{"formula": "NaAlS2", "sg": "P-3m1", "xc": "GGA-PBEsol", "remark": "without LO-TO splitting", "highest zone-center phonon frequency [cm⁻¹]": 449}
{"formula": "MnPt2Co3", "sg": "C2/m", "case": "uniaxial strain ∥ [010]: +0.75%", "xc": "HISS", "density of states within about 0.2 eV of the Fermi level [states/eV per atom]": 0.207, "spin polarisation near the Fermi level [%]": -14.51, "largest spin moment on one atom [μB]": 4.150}
{"formula": "PrAgAl3", "sg": "I4mm", "xc": "r²SCAN", "formation energy [eV per atom]": -0.48}
{"formula": "CsMg2Cd2As3", "sg": "Pmmm", "xc": "PET-MAD-S 1.6 (machine-learned potential)", "formation energy [eV per atom]": -0.62}
{"formula": "CsCdCoH6", "sg": "P312", "case": "under an applied pressure of 9 GPa", "xc": "GGA-PBEsol", "calculated band gap [eV]": 1.80}
{"formula": "Pd7Pb", "sg": "Fm-3m", "xc": "r²SCAN", "lattice constant a [Å]": 7.975, "density [g/cm³]": 12.47, "mean distance to the nearest neighbour [Å]": 2.820, "shortest distance from Pb to its first shell of neighbours [Å]": 2.820, "longest distance from Pb to its first shell of neighbours [Å]": 2.820}
{"formula": "RePtS3Se", "sg": "P3m1", "xc": "rVV10", "remark": "doubtful: the cell is unstable against strain in DFT", "elastic constant C44 [GPa]": 21.51, "Poisson's ratio (Hill average)": 0.307}
{"formula": "Sr6TeS4Se", "sg": "C2/m", "case": "at 1.5 GPa", "xc": "HSE", "volume [Å³ per atom]": 28.8}
{"formula": "monoclinic Cu2SiS3", "case": "sheared by +3.6% between the [100] and [010] axes", "xc": "HSE", "calculated band gap [eV]": 2.50, "measured": "unstrained Cu2SiS3 (Cc): band gap 2.56 eV (powder)"}
{"formula": "RuCu3Al3", "sg": "R3m", "case": "-1% uniaxial strain along [11-20]", "xc": "HSE", "volume [Å³ per atom]": 13.7}
{"formula": "CsK2RhO2", "sg": "I4/mmm", "case": "(001) in-plane biaxial strain of +1%", "xc": "r²SCAN", "largest spin moment on one atom [μB]": 1.396, "energy relative to the unstrained cell [meV/atom]": 0.577, "mean in-plane stress, positive in tension [GPa]": 0.508}
{"formula": "D022 VPt3", "sg": "I4/mmm", "case": "FM state", "xc": "GGA-PBEsol", "density of states within about 0.4 eV of the Fermi level [states/eV per atom]": 0.950, "spin polarisation near the Fermi level [%]": 17.29, "largest spin moment on one atom [μB]": 0.506, "measured": "VPt3 (phase not stated): ordered moment 1 μB (for V, 1.7 K, atomically ordered)"}
{"formula": "Hf3Pt4", "sg": "I4/mmm", "xc": "PET-OMAD-S (machine-learned potential)", "volume [Å³ per atom]": 17.6}
{"formula": "CaAuP", "sg": "P63/mmc", "xc": "BLYP", "formation energy [eV per atom]": -0.96}
{"formula": "W2Ge", "sg": "P-31m", "xc": "LDA", "calculated band gap [eV]": 0.00}
{"formula": "ordered Hf0.5Zr0.5Fe2", "sg": "F-43m", "case": "uniaxial ε_[001] = +2%, ε_⊥ = 0", "xc": "GGA-PBEsol", "net magnetic moment [μB per atom]": 1.00}